[r2SCAN meta-GGA] CsNaCrF6 (space group Imma): magnetic moment = 0.00 μB per atom
[LAK] Bi2RuAlO6 (space group R-3) (remark: doubtful: it includes the strain energy of another functional's geometry): formation energy = -1.71 eV per atom
[PET-OMAD-S (machine-learned potential)] Ag3Al3N2F6 (space group P-4m2), under 8 GPa pressure: volume = 10.8 Å³ per atom
[DFT-LDA] Cs2Zn3ZrF12 (space group R-3m), +1.2% biaxial strain in the (0001) plane: energy relative to the unstrained cell = 1.463 meV/atom, mean in-plane stress, positive in tension = 1.232 GPa
[r2SCAN meta-GGA] TlAuAs2 (space group P4/mmm): volume = 23.4 Å³ per atom
[DFT (PBE)] MgAl2O4 (space group Imma): longest distance from O to its first shell of neighbours = 2.061 Å
[DFT (PBE)] InAuSb2 (space group P3m1) (remark: doubtful: it includes the strain energy of another functional's geometry): formation energy = 0.06 eV per atom
[DFT (PBEsol)] HfPtSi (space group Pnma): volume = 15.7 Å³ per atom; vs measured: volume = 15.91 Å³/atom (diffraction)
[r2SCAN meta-GGA] TbP (space group I4/mmm): magnetic moment = 0.00 μB per atom
[DFT (PBEsol)] Zn3SSe2 (space group P3m1), +1% uniaxial strain along [1-100] (remark: doubtful): mean electronic relative permittivity = 6.989, long-wavelength refractive index (mean over directions) = 2.644
[PET-OMat-S (machine-learned potential)] MgIrP2 (space group R3m): formation energy = -0.20 eV per atom
[DFT (PBEsol)] LuVHg (space group Fmm2), under biaxial strain of -3% in the (010) plane: computed band gap = 0.00 eV
[GW (G0W0 from LDA)] Cu2O (space group Pn-3m), -1.2% biaxial strain in the (110) plane: computed band gap = 1.37 eV; vs measured: unstrained Cu2O (cuprite, Pn-3m): band gap = 2.17 eV (single crystal, 1.2 K, optical absorption)
[SevenNet-0 (machine-learned potential)] NaLaTi2O6 (space group Fm-3m): formation energy = -3.04 eV per atom
[GW (G0W0 from PBE)] monoclinic HfO2 (space group P2_1/c), -1.5% biaxial strain parallel to (100), zero out-of-plane strain: computed smallest direct gap = 5.621 eV; vs measured: unstrained HfO2 (monoclinic, P21/c): smallest direct gap = 5.61 eV (powder, 300 K, diffuse reflectance)
[DFT (PBEsol)] Li2PtF6 (space group P4_2/mnm), under biaxial strain of +2% in the (001) plane: energy relative to the unstrained cell = 1.706 meV/atom, mean in-plane stress, positive in tension = 1.925 GPa
[DFT (PBEsol)] MgZn2S3 (space group Imm2): volume = 20.3 Å³ per atom
[vdW-DF-cx] PtCrSTe (space group R3m): magnetic moment = 0.60 μB per atom
[rSCAN] ordered Zr0.5Ti0.5N (space group R-3m): density of states within about 0.2 eV of the Fermi level = 0.379 states/eV per atom, mean Fermi velocity = 7.120 10⁵ m/s
[DFT (PBE)] NiGa2Se4 (space group I-42m), under biaxial strain of +0.5% in the (001) plane: lattice constant a = 5.481 Å, lattice constant c = 11.41 Å, density = 4.980 g/cm³, mean distance to the nearest neighbour = 2.401 Å, shortest distance from Se to its first shell of neighbours = 2.374 Å, longest distance from Se to its first shell of neighbours = 2.468 Å
[optB86b-vdW] KWO3 (space group Pm-3m): computed band gap = 0.00 eV
[r2SCAN+rVV10] IrPdSi2 (space group Pmn2_1): computed band gap = 0.00 eV
[HSEsol] NiSnO2Cl2, nanosheet, +1.5% uniaxial strain along the shortest lattice vector, other dimensions fixed: computed band gap = 1.73 eV
[DFT (PBE)] Na2CaNI (space group P4/mmm), -1.5% uniaxial deformation along [100]: computed band gap = 0.00 eV
[DFT-LDA] HfZrSi2O8 (space group C222), +1% uniaxial deformation along [100]: volume = 11.1 Å³ per atom
[MACE-MPA-0 (machine-learned potential)] Ni8GeSi3 (space group Imm2), at 4 GPa: volume = 11.0 Å³ per atom
[DFT (PBE)] Li3CuC2O6 (space group C2/m), under 12 GPa pressure: volume = 8.4 Å³ per atom
[PET-MAD-S 1.6 (machine-learned potential)] Li4NbO4 (space group I4/m), +1.5% uniaxial strain along [100]: volume = 10.6 Å³ per atom
[mBJ] ordered Cd0.2Zn0.8S (space group P3m1), under biaxial strain of +1% in the (0001) plane: computed smallest direct gap = 2.891 eV; vs measured: Cd0.2Zn0.8S (alloy, F-43m): band gap = 3.25 eV (film, 190 nm, optical absorption)
[DFT (PBE)] NbTiO4 (space group Pmn21): formation energy = -2.81 eV per atom
[SevenNet-0 (machine-learned potential)] GeGa2Te4 (space group I-4m2) (remark: without LO-TO splitting): highest zone-center phonon = 144 cm⁻¹
[DFT (PBE)] YLaSiGeO7 (space group P1), +3.6% biaxial strain in the (010) plane, other dimensions held: computed band gap = 4.14 eV